- Hf13 Mo3 N16 (#221): a learned potential, on a structure that the potential relaxed and DFT didn't mean atomic volume of the structure optimised with a machine-learned potential and not with DFT 11.28 Å3/atom, ΔEf with both energy and relaxation from an ML potential instead of DFT -1.570 eV per atom, machine-learned force field energy above the hull of competing phases (MLFF-optimised geometry, not optimised by DFT) 85 meV atom⁻¹
- Ba2Nd2Cd2H (I-4): a learned potential, on a structure that the potential relaxed and DFT didn't mean atomic volume of the structure optimised with a machine-learned potential and not with DFT 31.21 Å3/atom, ΔEf with both energy and relaxation from an ML potential instead of DFT -0.280 eV per atom, machine-learned force field energy above the hull of competing phases (MLFF-optimised geometry, not optimised by DFT) 60 meV atom⁻¹
- As1 Cu2 Na1 Se4 (#121): a learned potential, on a structure that the potential relaxed and DFT didn't mean atomic volume of the structure optimised with a machine-learned potential and not with DFT 23.01 Å3/atom, ΔEf with both energy and relaxation from an ML potential instead of DFT -0.398 eV per atom, machine-learned force field energy above the hull of competing phases (MLFF-optimised geometry, not optimised by DFT) 27 meV atom⁻¹
- Cs6Sc8O15 (C2/m): a learned potential, on a structure that the potential relaxed and DFT didn't mean atomic volume of the structure optimised with a machine-learned potential and not with DFT 16.50 Å3/atom, ΔEf with both energy and relaxation from an ML potential instead of DFT -3.110 eV per atom, machine-learned force field energy above the hull of competing phases (MLFF-optimised geometry, not optimised by DFT) 51 meV atom⁻¹
- Mg1 Ni4 Sb2 (#140): a learned potential, on a structure that the potential relaxed and DFT didn't mean atomic volume of the structure optimised with a machine-learned potential and not with DFT 15.39 Å3/atom, ΔEf with both energy and relaxation from an ML potential instead of DFT -0.278 eV per atom, machine-learned force field energy above the hull of competing phases (MLFF-optimised geometry, not optimised by DFT) 55 meV atom⁻¹
- CaSiO3 (Pnma): a learned potential, on a structure that the potential relaxed and DFT didn't mean atomic volume of the structure optimised with a machine-learned potential and not with DFT 12.77 Å3/atom, ΔEf with both energy and relaxation from an ML potential instead of DFT -3.269 eV per atom, machine-learned force field energy above the hull of competing phases (MLFF-optimised geometry, not optimised by DFT) 149 meV atom⁻¹ [expt.: CaSiO3 (P-1): volume 12.18 Å³/atom (diffraction); CaSiO3 (phase not stated): formation enthalpy -3.284 eV/atom (298 K)]
- Ba3 Nb1 O13 Sc4 Sr2 (#123): a learned potential, on a structure that the potential relaxed and DFT didn't mean atomic volume of the structure optimised with a machine-learned potential and not with DFT 14.39 Å3/atom, ΔEf with both energy and relaxation from an ML potential instead of DFT -3.450 eV per atom, machine-learned force field energy above the hull of competing phases (MLFF-optimised geometry, not optimised by DFT) 67 meV atom⁻¹
- Os5 Sb3 Ti24 (#204): a learned potential, on a structure that the potential relaxed and DFT didn't mean atomic volume of the structure optimised with a machine-learned potential and not with DFT 16.42 Å3/atom, ΔEf with both energy and relaxation from an ML potential instead of DFT -0.324 eV per atom, machine-learned force field energy above the hull of competing phases (MLFF-optimised geometry, not optimised by DFT) 61 meV atom⁻¹
- Cu3 Sb1 (#147): a learned potential, on a structure that the potential relaxed and DFT didn't mean atomic volume of the structure optimised with a machine-learned potential and not with DFT 16.38 Å3/atom, ΔEf with both energy and relaxation from an ML potential instead of DFT 0.104 eV per atom, machine-learned force field energy above the hull of competing phases (MLFF-optimised geometry, not optimised by DFT) 144 meV atom⁻¹ [expt.: Cu3 Sb1 (phase not stated): formation enthalpy -2.5 kcal/mol (298 K)]
- Co1 Zn2 (#123): a learned potential, on a structure that the potential relaxed and DFT didn't mean atomic volume of the structure optimised with a machine-learned potential and not with DFT 15.14 Å3/atom, ΔEf with both energy and relaxation from an ML potential instead of DFT 0.006 eV per atom, machine-learned force field energy above the hull of competing phases (MLFF-optimised geometry, not optimised by DFT) 106 meV atom⁻¹
- Ba1 P6 Zr5 (#164): a learned potential, on a structure that the potential relaxed and DFT didn't mean atomic volume of the structure optimised with a machine-learned potential and not with DFT 20.12 Å3/atom, ΔEf with both energy and relaxation from an ML potential instead of DFT -1.404 eV per atom, machine-learned force field energy above the hull of competing phases (MLFF-optimised geometry, not optimised by DFT) 68 meV atom⁻¹
- S1 Sb2 Sc2 Sr1 Zr2 (#123): a learned potential, on a structure that the potential relaxed and DFT didn't mean atomic volume of the structure optimised with a machine-learned potential and not with DFT 23.50 Å3/atom, ΔEf with both energy and relaxation from an ML potential instead of DFT -1.181 eV per atom, machine-learned force field energy above the hull of competing phases (MLFF-optimised geometry, not optimised by DFT) 61 meV atom⁻¹
- TiNb5Te2 (P-4m2): a learned potential, on a structure that the potential relaxed and DFT didn't mean atomic volume of the structure optimised with a machine-learned potential and not with DFT 17.82 Å3/atom, ΔEf with both energy and relaxation from an ML potential instead of DFT -0.269 eV per atom, machine-learned force field energy above the hull of competing phases (MLFF-optimised geometry, not optimised by DFT) 77 meV atom⁻¹
- F5 K2 La1 (#63): a learned potential, on a structure that the potential relaxed and DFT didn't mean atomic volume of the structure optimised with a machine-learned potential and not with DFT 17.82 Å3/atom, ΔEf with both energy and relaxation from an ML potential instead of DFT -3.642 eV per atom, machine-learned force field energy above the hull of competing phases (MLFF-optimised geometry, not optimised by DFT) 104 meV atom⁻¹
- Al1 N4 Si1 Ta1 (#91): a learned potential, on a structure that the potential relaxed and DFT didn't mean atomic volume of the structure optimised with a machine-learned potential and not with DFT 9.85 Å3/atom, ΔEf with both energy and relaxation from an ML potential instead of DFT -1.030 eV per atom, machine-learned force field energy above the hull of competing phases (MLFF-optimised geometry, not optimised by DFT) 259 meV atom⁻¹
- Lu1 Te3 (#4): a learned potential, on a structure that the potential relaxed and DFT didn't mean atomic volume of the structure optimised with a machine-learned potential and not with DFT 32.61 Å3/atom, ΔEf with both energy and relaxation from an ML potential instead of DFT -0.873 eV per atom, machine-learned force field energy above the hull of competing phases (MLFF-optimised geometry, not optimised by DFT) 117 meV atom⁻¹
- Cu3 K1 Na4 Pt7 (#12): a learned potential, on a structure that the potential relaxed and DFT didn't mean atomic volume of the structure optimised with a machine-learned potential and not with DFT 17.11 Å3/atom, ΔEf with both energy and relaxation from an ML potential instead of DFT -0.144 eV per atom, machine-learned force field energy above the hull of competing phases (MLFF-optimised geometry, not optimised by DFT) 44 meV atom⁻¹
- Bi3 Cu1 Ti2 (#115): a learned potential, on a structure that the potential relaxed and DFT didn't mean atomic volume of the structure optimised with a machine-learned potential and not with DFT 21.39 Å3/atom, ΔEf with both energy and relaxation from an ML potential instead of DFT -0.072 eV per atom, machine-learned force field energy above the hull of competing phases (MLFF-optimised geometry, not optimised by DFT) 102 meV atom⁻¹
- Ce3 N6 Sc2 (#12): a learned potential, on a structure that the potential relaxed and DFT didn't mean atomic volume of the structure optimised with a machine-learned potential and not with DFT 15.05 Å3/atom, ΔEf with both energy and relaxation from an ML potential instead of DFT -1.459 eV per atom, machine-learned force field energy above the hull of competing phases (MLFF-optimised geometry, not optimised by DFT) 255 meV atom⁻¹
- C1 In8 La16 Rh15 (#8): a learned potential, on a structure that the potential relaxed and DFT didn't mean atomic volume of the structure optimised with a machine-learned potential and not with DFT 23.11 Å3/atom, ΔEf with both energy and relaxation from an ML potential instead of DFT -0.653 eV per atom, machine-learned force field energy above the hull of competing phases (MLFF-optimised geometry, not optimised by DFT) 81 meV atom⁻¹
- Al6 Nb3 Sc4 Zr1 (#183): a learned potential, on a structure that the potential relaxed and DFT didn't mean atomic volume of the structure optimised with a machine-learned potential and not with DFT 18.44 Å3/atom, ΔEf with both energy and relaxation from an ML potential instead of DFT -0.398 eV per atom, machine-learned force field energy above the hull of competing phases (MLFF-optimised geometry, not optimised by DFT) 17 meV atom⁻¹
- Hg1 O3 Ti4 (#164): a learned potential, on a structure that the potential relaxed and DFT didn't mean atomic volume of the structure optimised with a machine-learned potential and not with DFT 11.68 Å3/atom, ΔEf with both energy and relaxation from an ML potential instead of DFT -2.009 eV per atom, machine-learned force field energy above the hull of competing phases (MLFF-optimised geometry, not optimised by DFT) 109 meV atom⁻¹
- Ba6Ca6Pd12Au12Zn8Ga (Pm-3m): a learned potential, on a structure that the potential relaxed and DFT didn't mean atomic volume of the structure optimised with a machine-learned potential and not with DFT 20.79 Å3/atom, ΔEf with both energy and relaxation from an ML potential instead of DFT -0.579 eV per atom, machine-learned force field energy above the hull of competing phases (MLFF-optimised geometry, not optimised by DFT) 110 meV atom⁻¹
- Au5 Hg2 Mg4 (#139): a learned potential, on a structure that the potential relaxed and DFT didn't mean atomic volume of the structure optimised with a machine-learned potential and not with DFT 17.71 Å3/atom, ΔEf with both energy and relaxation from an ML potential instead of DFT -0.393 eV per atom, machine-learned force field energy above the hull of competing phases (MLFF-optimised geometry, not optimised by DFT) 18 meV atom⁻¹